We ran r2SCAN+rVV10 on La(CN2)F [No. 63] and found that its V/N is 13.1 Å^3/atom.
We ran DFT-r2SCAN on Tb2MgS4 [Pbam] and found that its V/N is 21.5 Å^3/atom.
When BaCuN [No. 131] is calculated with DFT-r2SCAN, the V/N is 19.6 Å^3/atom. Experimentally, BaCuN (C2/c) has a volume of 20.67 Å³/atom (diffraction).
When CsPbAs [No. 12] is calculated with r2SCAN+rVV10, the V/N is 39.1 Å^3/atom.
We ran DFT-PBE on RbSbSe2 [No. 15] and found that its V/N is 38.8 Å^3/atom.
When Mn3FeSnSb [Pmm2] is calculated with DFT-r2SCAN, the V/N is 17.8 Å^3/atom.
We ran DFT-PBE on KNiAsO4 [No. 148] and found that its V/N is 15.2 Å^3/atom.
When Ba2SrWO6 [No. 87] is calculated with DFT-r2SCAN, the V/N is 15.8 Å^3/atom.
When RbNaBe2F6 [No. 139] is calculated with DFT-r2SCAN, the V/N is 14.4 Å^3/atom.
When Cs3PaO4 [No. 123] is calculated with DFT-r2SCAN, the V/N is 24.9 Å^3/atom.
When LaScO3 [No. 161] is calculated with DFT-r2SCAN, the V/N is 13.3 Å^3/atom. In experiments on LaScO3 (Pnma), the volume is 13.31 Å³/atom (diffraction).
When Ca6PtHg3 [Immm] is calculated with DFT-r2SCAN, the V/N is 28.7 Å^3/atom.
We ran DFT-PBE on CsGeSbS4 [No. 4] and found that its V/N is 31.5 Å^3/atom.
We ran DFT-PBE on CaSnO3 [No. 148] and found that its V/N is 13.8 Å^3/atom. In the lab, it shows a volume of 13.29 Å³/atom (diffraction).
We ran DFT-r2SCAN on Sm2O3 [No. 12] and found that its V/N is 15.0 Å^3/atom. Measurements on it find a volume of 14.97 Å³/atom (diffraction).
We ran DFT-PBE on Ag2Be6S7 [No. 119] and found that its V/N is 15.2 Å^3/atom.